First-principles data

Within phonons alone in r²SCAN, at 300 K, LiPd2Ag2 in R-3m is found to have a mean free path of conduction electrons at room temperature with the r2SCAN meta-GGA of 34.9 nm.
Within r²SCAN, CdZrO3 in R3c (temperature: 300) is found to have a largest eigenvalue of κ_lat (r2SCAN, phonon BTE, T = 300 K) of 5.75 W m-1 K-1, a minimum principal component of κph(300 K) from the BTE at the r²SCAN level of 5.75 W m-1 K-1, a κL anisotropy (max/min) at room temperature from the r²SCAN phonon BTE of 1.00, an isotopically pure average lattice thermal conductivity at room temperature (r2SCAN, BTE) of 5.79 W m-1 K-1, a mode-averaged phonon linewidth normalized by frequency at room temperature with the r2SCAN meta-GGA of 3.2 % and a relative coherence contribution to the lattice thermal conductivity at room temperature (BTE, r2SCAN) of 8 %.
Within r²SCAN, SrLaTcH6 in P3m1 is found to have a total magnetic moment per atom of 0.00 μB/atom.
Mg₅Ga₃Sn in Amm2, #38 was studied in r²SCAN, where its solar absorptivity of a planar surface equals 30 %, its plasmonic figure of merit −ε′/ε″ at 633 nm equals 0.40, its R at 633 nm equals 70 %, its T_vis (daylight, 10 nm thick film) equals 12 %, its reflectance difference between polarizations at 633 nm equals 7 points and its ⟨ε2^inter⟩ (λ = 800–2500 nm) equals 48.2.
Within PBE, Na₄TlSe in Cmcm, #63 (wavelength: 633, thickness: 10) is found to have a minimum plasma frequency over polarization directions of 1.03 eV, a spectral width of the transparent region above the lowest plasmon frequency of 0.00 eV, a R at 633 nm of 48 %, a plasmonic figure of merit −ε′/ε″ at 633 nm of 0.23, a CIELAB L* of 77 and a redness (a*) of -6.
Nd₂SbTe₃ in P4̄m2, #115 was studied in r²SCAN+rVV10, where its charge-current spin polarization Pj (majority spin positive) equals 0.0 %, its root mean square Fermi velocity equals 13.87 10⁵ m/s, its smallest unscreened plasma frequency for any polarisation direction equals 0.57 eV, its ρλ product equals 30.2 10⁻¹⁶ Ω m², its (ρλ)_min (best transport axis) equals 20.2 10⁻¹⁶ Ω m² and its largest principal value of the plasma frequency tensor equals 5.86 eV.
Within PBE, MgIrGa₂ in P4₂/mnm, #136 is found to have an E_f of -0.43 eV per atom.
Within r²SCAN, Y₄CS₃ in I4/mmm, #139 is found to have a Drude plasma frequency calculated with r2SCAN of 4.80 eV, a line resistivity at 8 nm linewidth and 300 K (square cross-section, r2SCAN) of 36.9 μΩ cm, a phonon-limited resistivity at 77 K from the Ziman formula (r2SCAN) of 3.72 μΩ cm, a r2SCAN relative temperature coefficient of the electron-phonon resistivity, d(ln ρ)/dT, at room temperature of 0.38 % per K, an electron transport lifetime τtr at room temperature (Drude model, r2SCAN) of 8.1 fs and a ratio of the largest to the smallest principal resistivity calculated with r2SCAN of 1.37.
SrCu₄P₂ in R3̄m, #166 was studied in r²SCAN, where its hyperbolic window width ΔE equals 0.00 eV, its CIELAB chroma equals 1, its CIELAB L* equals 73, its redness (a*) equals -1, its colour coordinate b* equals 1 and its minimum plasma frequency over polarization directions equals 2.60 eV.
Within HSE06, Ba₃SnTa₂O₉ in P6₃/m, #176 is found to have a calculated smallest valence-to-conduction band separation at the same k-point of 3.28 eV.
MgAs₂O₄ in P2₁/c, #14 was studied in r²SCAN, where its total magnetic moment per atom equals 0.00 μB/atom.
Ca₂AgO₃ in Immm, #71 was studied in r²SCAN+rVV10, where its volume equals 13.5 Å³ per atom.
PdTeSe in P3m1, #156 was studied in isotropic Eliashberg theory in PBEsol, where its superconducting transition temperature from isotropic Eliashberg theory equals 0.8 K.
Within PBE, from the optical spectrum, YCBr in C2/m, #12 (wavelength: 633, thickness: 10) is found to have a plasma frequency of the conduction electrons of 3.43 eV.
KPd₂Se₃ in R3̄m, #166 was studied in optB86b-vdW, where its volume equals 24.9 Å³ per atom.
ScNbO₄ in Pnc2, #30 was studied in r²SCAN, where its volume equals 11.7 Å³ per atom.
NaSnP in R3m, #160 was studied in r²SCAN, of the electrons alone, at long wavelengths, where its optical birefringence equals 0.676 and its real part of the refractive index equals 2.998.
Within r²SCAN, rutile HfO₂ is found to have a volume of 12.6 Å³ per atom. As measured, HfO2 (P21/c) has a volume of 11.53 Å³/atom (diffraction).
MgAl₂Ge₂O₈ in Cmce, #64 was studied in r²SCAN, where its effective hole mass mh* along the direction of largest mass equals 19.54 m₀, its splitting between the top two valence bands at the VBM equals 0.18 eV, its closest approach in energy of the next band to the lowest conduction band in the vicinity of the CBM equals 2.21 eV, its smallest separation ΔE_min to the next band for near-edge hole states equals 0.00 eV, its energy of the lowest opposite-spin conduction state above the conduction band minimum equals 0.00 eV and its splitting between the spin-up and spin-down valence band maxima equals 0.00 eV.
NaBeF₃ in C222₁, #20 was studied in r²SCAN+rVV10, where its calculated density equals 2.81 g cm⁻³, its energy above the lowest-energy combination of other phases equals 35 meV/atom and its cohesive energy equals 4.86 eV per atom.
Li₂AlSi₃ in P4̄m2, #115 was studied in r²SCAN, where its E_f equals -0.04 eV per atom.
Within r²SCAN, for the best-conducting or the mean polarisation, NbSeS in Cm, #8 (remark: above a zero of ε1 at 2.58 eV that is too damped to count) is found to have a lowest plasmon energy for the electric field along the most conductive direction or averaged over directions of 21.04 eV.
Within r²SCAN+rVV10 with independent particles and G0W0's gap, where absorption reaches 1 per μm, CaLa₂GeCl₄ in R3̄m, #166 (remark: by direct transitions alone, 0.17 eV above the indirect gap) is found to have an E(α = 1 μm⁻¹) of 0.87 eV.
SrPbS₂ in R3̄m, #166 was studied in r²SCAN, where its E_f equals -1.56 eV per atom.